DFT results

HSE06 predicts that BaCa5O6 (space group C2/m, no. 12) (+3% biaxial strain in the (001) plane) has a calculated lowest direct bandgap of 4.914 eV, a total energy per atom referenced to zero strain of 16.91 meV atom⁻¹ and an average in-plane stress (σ_xx + σ_yy)/2 (tensile > 0) of 5.845 GPa.
vdW-DF-cx gives MgAl2SnO6 (space group P-3m1) (remark: doubtful: the gap is so narrow that the bands may be crossed or inverted) a calculated lowest direct bandgap of 0.050 eV.
r2SCAN predicts that Ba2CdF6 (space group I4/mmm) (on the lattice of Ba2CoF6) has a calculated lowest direct bandgap of 6.120 eV.
HSE06 predicts that LiAg2VS3Se (space group Cm) has a calculated lowest direct bandgap of 1.709 eV and a hole effective mass (harmonic mean over directions) of 0.711 m_0.
LDA gives ordered Zr0.75Ti0.25S2 (space group R-3m, no. 166) (at 2 GPa) a calculated lowest direct bandgap of 0.198 eV.
PBEsol+D3 gives C9H7N3OSe (space group P-1, no. 2) a calculated lowest direct bandgap of 2.114 eV.
HSE06 predicts that Pb2Zn3S5 (space group R3m, no. 160) has a calculated lowest direct bandgap of 1.820 eV.
RS-DDH gives Pb2TiO4 (space group I4/mmm, no. 139) (at 9 GPa) a calculated lowest direct bandgap of 2.423 eV.
MVS predicts that HfZrSeO5 (space group Pm) (-1.5% uniaxial strain along [010]) has a calculated lowest direct bandgap of 1.290 eV.
HSE06+D3(BJ) gives CdBiI (space group P2_1/m, no. 11) a calculated lowest direct bandgap of 1.121 eV.
r2SCAN+rVV10 predicts that Mg2Pb5Se2Te5 (space group R3m, no. 160) has a calculated lowest direct bandgap of 0.595 eV.
r2SCAN gives TiZr3SSe7 (space group P3m1) (+3.6% biaxial strain in the (0001) plane) a calculated lowest direct bandgap of 0.373 eV.
revM06 gives SiHBr3 (space group P63) a calculated lowest direct bandgap of 7.739 eV.
rev-vdW-DF2 predicts that V2O5 (space group P-1) has a calculated lowest direct bandgap of 2.159 eV. Experiment gives V2O5 (Pmmn) a smallest direct gap of 2.3 eV (powder, diffuse reflectance).
WC predicts that CaO (space group Pm-3m) (at 6 GPa) has a calculated lowest direct bandgap of 2.978 eV. In experiments on CaO (phase not stated) at ambient pressure, the smallest direct gap is 6.88 eV (2 K, at X).
HSE06+D3(BJ) gives CH8N4O4Te (space group P-1, no. 2) (-2% biaxial strain in the (100) plane) a calculated lowest direct bandgap of 4.649 eV and a hole effective mass (harmonic mean over directions) of 2.666 m_0.
TM predicts that C3H6N6O5 (space group P2_1/c, no. 14) (at 1.5 GPa) has a calculated lowest direct bandgap of 2.070 eV.
GW (G0W0@PBE) predicts that BaPd2S4 (space group P2_1/m, no. 11) (-1.6% biaxial strain in the (001) plane) has a calculated lowest direct bandgap of 1.572 eV.
HSE06+D3 predicts that SbNS2Cl6 (space group Immm) (at 2 GPa) has a calculated lowest direct bandgap of 2.653 eV.
PBEsol predicts that ordered MgS0.5Se0.25Te0.25 (space group P-4m2, no. 115) has a calculated lowest direct bandgap of 1.797 eV.
rVV10 gives C11H24Cl6Ga2Te2 (space group P-1, no. 2) (at 1 GPa) a calculated lowest direct bandgap of 3.542 eV.
DD-PBE0 gives C7H7FO4 (space group P-1, no. 2) a calculated lowest direct bandgap of 5.771 eV.
HSE06 predicts that ordered Hf0.5Zr0.5Mo2O8 (space group C2, no. 5) (+1% biaxial strain in the (001) plane) has a calculated lowest direct bandgap of 4.416 eV and a median energy of optical transitions of 8.282 eV.
evGW0@r2SCAN predicts that SnS2O8 (space group C2/m, no. 12) (at 3 GPa) has a calculated lowest direct bandgap of 6.303 eV.
GW (G0W0@r2SCAN) gives KHBr2 (space group I4/mcm) (+4.5% shear strain between [001] and [100]) a calculated lowest direct bandgap of 6.962 eV.
N12-SX predicts that La3TaS7 (space group Cmcm, no. 63) has a calculated lowest direct bandgap of 2.196 eV.
r2SCAN predicts that Sr3AsClBr2 (space group P4/mmm, no. 123) (+1% biaxial strain in the (001) plane, other dimensions held) has a calculated lowest direct bandgap of 1.910 eV.
HSE06 predicts that KTaO3 (space group Pnma, no. 62) (at 3 GPa) has a calculated lowest direct bandgap of 3.428 eV and a hole effective mass (harmonic mean over directions) of 1.715 m_0. As measured, KTaO3 (Pm-3m) at ambient pressure has a smallest direct gap of 4.35 eV (single crystal, spectroscopic ellipsometry).
HSE06 gives ordered MgSn0.75Ge0.25Sb2 (space group P1, no. 1) a calculated lowest direct bandgap of 0.943 eV.
HSE06+D3 predicts that C8H8Br4 (space group P2_1/c, no. 14) (+2.25% biaxial strain in the (001) plane) has a calculated lowest direct bandgap of 4.566 eV, a hole effective mass (harmonic mean over directions) of 1.789 m_0, a total energy per atom referenced to zero strain of 0.675 meV atom⁻¹ and an average in-plane stress (σ_xx + σ_yy)/2 (tensile > 0) of 0.431 GPa.
r2SCANh predicts that RbLiSiF6 (space group P312) has a calculated lowest direct bandgap of 9.069 eV.
r2SCAN+rVV10 gives CSe2 (space group Pa-3) (at 0.5 GPa) a calculated lowest direct bandgap of 2.595 eV.